First-principles data

PBE predicts that ordered Sn0.75Si0.25C (space group P-43m, No. 215) ((001) biaxial strain, ε = +2.4%) has a minimum optical phonon frequency ω_min at the Γ point (imaginary modes negative) of 136.3 cm⁻¹, an average electronic part of the relative permittivity of 9.886 and a direction-averaged n(0) of 3.144.
PBE+D3(BJ) gives BiSbTe3 (space group Cm, No. 8) a lattice parameter a of 15.38 Å, a cell length b of 4.277 Å, a c-axis lattice parameter of 9.637 Å, a ρ of 7.495 g/cc, a mean nearest-neighbor separation of 2.944 Å and a β (conventional cell) of 94.21 °.
PBE predicts that Rh2P (dirhodium phosphide) (space group Pnma, No. 62) (remark: doubtful: it includes the strain energy of another functional's geometry) has a formation enthalpy of -0.57 eV/atom.
PBE predicts that PbMg3S4 (space group R3m, No. 160) (external pressure of 1 GPa) has a relative volume change of -2.017 %.
PBEsol+D3 predicts that AlN (space group F-43m) has a V/N of 10.4 Å³ per atom. Experimentally, AlN (P63mc) has a volume of 10.43 Å³/atom (diffraction).
PBEsol gives RhCu (space group Pm-3m, No. 221) a V/N of 12.6 Å³ per atom.
MACE-MPA-0 (machine-learned potential) gives ZrMoN2 (space group P-3m1, No. 164) (remark: without LO-TO splitting) a highest-frequency Γ mode without LO–TO splitting of 478 cm⁻¹.
PBEsol+U gives ordered Mg0.5Cd0.5 (space group Pm-3m, No. 221) a computed band gap of 0.00 eV.